Computed values

1. HfZr2GeO8 (P-42m): MACE-MPA-0 (machine-learned potential) cell volume per atom 11 Å^3/atom
2. Au1 Hf2 Ta1 (P4/mmm, no. 123): DFT-HSE06 (remark: doubtful: it relaxed to a cell whose proportions differ from the given one's by over 8%) density of states N(E) averaged over approximately E$_{F}$ ± 0.2 eV 0.485 states/eV per atom, mean Fermi velocity ⟨v$_{F}$⟩ 5.658 10⁵ m/s
3. Ba1 Cu1 Pd1 Si1 (R3m, no. 160): DFT-PBEsol elastic Debye temperature θ$_{D}$ 236.7 K
4. Ti2Ru3Al (P4/mmm): HSE12s+SOC density of states N(E) averaged over approximately E$_{F}$ ± 0.2 eV 0.366 states/eV per atom
5. Hg4Zn4Se7S (P1): Stillinger-Weber (force field) polycrystalline transverse sound velocity 1.850 km/s, elastic Debye temperature θ$_{D}$ 211.4 K
6. Pb2SnZnS4 (Pm): TASK average electron effective mass 0.57 mₑ
7. K2 Rb1 Sc3 Te6 (Cm, no. 8): DFT-HSE06 calculated E$_{g}$ 1.7 eV
8. Bi2 Cd1 Si1 (I$\bar{4}$2d, no. 122): PET-OMat-S (machine-learned potential) cell volume per atom 35 Å^3/atom
9. Pt (platinum) (Im$\bar{3}$m, no. 229): PET-OMAD-S (machine-learned potential) cell volume per atom 15 Å^3/atom [measured: Pt (Fm-3m): volume = 15.08 Å³/atom (diffraction)]
10. Ca1 Ir1 Ta1 (P4/nmm, no. 129): PET-OMat-S (machine-learned potential) lowest ω$_{opt}$(Γ) (< 0 if imaginary) 98.51 1/cm
11. Ca2 Hg1 Pb1 (Fm$\bar{3}$m, no. 225): r2SCAN-L enthalpy of formation -0.6 eV atom⁻¹
12. CdB$_{2}$O$_{4}$ (cadmium metaborate) (Cccm, no. 66), uniaxial strain ε = +0.8% along [100]: DFT-PBEsol calculated E$_{g}$ 3.1 eV
13. Au2 Hg1 S3 Si1 Te1 (Cm, no. 8), biaxial ε$_{∥}$ = +0.75%, (001) plane: r2SCAN+rVV10 calculated E$_{g}$ 0.4 eV
14. S2 Se1 Y2 (Immm, no. 71), +2.25% shear deformation between [010] and [100]: GLLB-SC calculated E$_{g}$ 3.7 eV
15. Au1 Ca2 Ga3 (Cm, no. 8): BEEF-vdW density of states N(E) averaged over approximately E$_{F}$ ± 0.2 eV 0.433 states/eV per atom
16. TiFeCuIn (F-43m): AM05 (remark: not the ground state) magnetization M 0.3 μ_B/atom